DFT results

r²SCAN gives rubidium permanganate (space group No. 62) (remark: without LO-TO splitting) an ω_max(Γ) of 1024 cm^-1.
r²SCAN predicts that NdCuO2 (space group No. 166) (remark: without LO-TO splitting) has an ω_max(Γ) of 667 cm^-1.
r²SCAN predicts that GdCuOSe (space group No. 129) (remark: without LO-TO splitting) has an ω_max(Γ) of 504 cm^-1.
r2SCAN+U predicts that SrV7O12 (space group C2/m) (remark: has imaginary modes; without LO-TO splitting) has an ω_max(Γ) of 613 cm^-1.
r²SCAN gives Bi10Mo3O24 (space group No. 5) (remark: without LO-TO splitting) an ω_max(Γ) of 906 cm^-1.
r²SCAN predicts that TiSn3O8 (space group No. 71) (remark: without LO-TO splitting) has an ω_max(Γ) of 772 cm^-1.
r²SCAN predicts that Mo3Zn2N (space group P4132) (remark: without LO-TO splitting) has an ω_max(Γ) of 585 cm^-1.
r²SCAN gives BaBi2F8 (space group No. 12) (remark: without LO-TO splitting) an ω_max(Γ) of 420 cm^-1.
r²SCAN predicts that SrRu3O12 (space group R3c) (remark: has imaginary modes; without LO-TO splitting) has an ω_max(Γ) of 969 cm^-1.
r2SCAN+rVV10 gives NaTlAc2Te4 (space group No. 10) (remark: without LO-TO splitting) an ω_max(Γ) of 127 cm^-1.
r²SCAN gives Si5O(PO4)6 (space group R-3) (remark: without LO-TO splitting) an ω_max(Γ) of 1324 cm^-1.
r2SCAN+rVV10 gives half-Heusler CePtBi (remark: without LO-TO splitting) an ω_max(Γ) of 138 cm^-1.
r2SCAN+rVV10 predicts that RbTmS2 (space group No. 166) (remark: without LO-TO splitting) has an ω_max(Γ) of 287 cm^-1.
r2SCAN+rVV10 predicts that Ge3AsP2 (space group No. 12) (remark: without LO-TO splitting) has an ω_max(Γ) of 375 cm^-1.
r²SCAN gives CaRu2O6 (space group Pnma) (remark: without LO-TO splitting) an ω_max(Γ) of 758 cm^-1.
r²SCAN predicts that NaSr3BiO6 (space group No. 167) (remark: without LO-TO splitting) has an ω_max(Γ) of 597 cm^-1.
GGA-PBEsol gives Gd4Zr3O12 (space group P-1) (remark: without LO-TO splitting) an ω_max(Γ) of 699 cm^-1.
r²SCAN predicts that PbLa3VO8 (space group No. 63) (remark: without LO-TO splitting) has an ω_max(Γ) of 856 cm^-1.
r²SCAN gives CaSc2ZrO6 (space group No. 146) (remark: without LO-TO splitting) an ω_max(Γ) of 660 cm^-1.
r²SCAN gives Sr2CaV2O8 (space group No. 166) (remark: has imaginary modes; without LO-TO splitting) an ω_max(Γ) of 941 cm^-1.
r2SCAN+rVV10 predicts that Ca5SnTe6 (space group No. 12) (remark: without LO-TO splitting) has an ω_max(Γ) of 211 cm^-1.
r2SCAN+U gives iron aluminate (space group No. 141) (remark: without LO-TO splitting) an ω_max(Γ) of 784 cm^-1.
r²SCAN gives Zr3GaC2 (space group P63/mmc) (remark: without LO-TO splitting) an ω_max(Γ) of 595 cm^-1.
When Li2S (Fm-3m) is measured, the highest zone-centre phonon is 373 cm⁻¹ (powder, Raman spectroscopy). r²SCAN predicts that anticotunnite lithium sulfide (remark: without LO-TO splitting) has an ω_max(Γ) of 469 cm^-1.
r2SCAN+U predicts that Ba2MnPdO6 (space group No. 166) (remark: has imaginary modes; without LO-TO splitting) has an ω_max(Γ) of 686 cm^-1.
r²SCAN predicts that TmRhIn (space group P-62m) (remark: has imaginary modes; without LO-TO splitting) has an ω_max(Γ) of 189 cm^-1.
r2SCAN+U gives NiGaO3 (space group P-1) (remark: without LO-TO splitting) an ω_max(Γ) of 693 cm^-1.
r2SCAN+rVV10 gives MFM-300(Sc) (C16H8O10Sc2) (remark: has imaginary modes; without LO-TO splitting) an ω_max(Γ) of 3850 cm^-1.
Experimentally, Gd3Ga5O12 (Ia-3d) has a highest zone-centre phonon of 740.4 cm⁻¹ (295 K, Raman). r²SCAN gives GGG (gadolinium gallium garnet) (remark: without LO-TO splitting) an ω_max(Γ) of 735 cm^-1.
r²SCAN gives rhombohedral lanthanum oxyfluoride (space group No. 166) (remark: without LO-TO splitting) an ω_max(Γ) of 451 cm^-1.
r2SCAN+rVV10 predicts that Ba2YSe3 (space group C2/m) (remark: without LO-TO splitting) has an ω_max(Γ) of 175 cm^-1.
r²SCAN predicts that ordered Ga0.25Al0.75N (space group No. 31) (remark: without LO-TO splitting) has an ω_max(Γ) of 766 cm^-1.